compound	symmetry	system	functional	average volume per atom [Å3/atom]	expt.
HfPtSi2	Pmn21, orthorhombic	-	PET-MAD-S 1.6 (machine-learned potential)	15.4	-
SiSe2	Pa-3, cubic	-	PBEsol	19.1	SiSe2 (Ibam): volume = 28.25 Å³/atom (diffraction)
AlInSe2Te	R3m	-	PBE+D3(BJ)	24.6	-
Sr2ZrTiO6	Amm2, orthorhombic	pressurized to 2 GPa	PET-OMat-S (machine-learned potential)	13.5	-
Cu2VN2Br	P-6m2, hexagonal	-	SevenNet-l3i5 (machine-learned potential)	12.1	-
antiperovskite Cu3PdN	-	+1.5% biaxial strain parallel to (110)	SevenNet-l3i5 (machine-learned potential)	11.8	-
Ba2SnPbO6	P4/mmm, tetragonal	pressurized to 5 GPa	MACE-MPA-0 (machine-learned potential)	15.0	-
MgCdSe2	P3m1	-	LDA	26.4	-
zinc-blende GaN	F-43m, cubic	-	LDA	11.2	GaN (P63mc): volume = 11.52 Å³/atom (diffraction)
Hf2ZrCN2	C2/m, monoclinic	ordered, space group Immm	PBE	12.1	-
Fe2PtNi9	P4/mmm	+1% biaxial strain in the (001) plane	EAM (force field)	11.2	-
cubic perovskite KNiF3	Pm-3m, cubic	+3% biaxial strain parallel to (001)	PBE	14.0	-